[HSE06] Y2MoO6 in C2/c: V/N = 12.7 Å^3/atom; vs lab value: volume = 12.70 Å³/atom (diffraction)
[r2SCAN] HoFe4P2 in P42/mnm: V/N = 13.7 Å^3/atom
[r2SCAN] Cu2SiSeS2 in Imm2: V/N = 18.5 Å^3/atom
[r2SCAN] ThPtAl4 in Cmcm: V/N = 19.1 Å^3/atom
[r2SCAN+rVV10] ZnGaON in Pca21: V/N = 11.5 Å^3/atom
[r2SCAN] barium manganese arsenide in I4/mmm: V/N = 23.4 Å^3/atom
[HSE06] ErZnAsO in P4/nmm: V/N = 16.9 Å^3/atom
[HSE06] MgAl10O16 in R3m: V/N = 9.3 Å^3/atom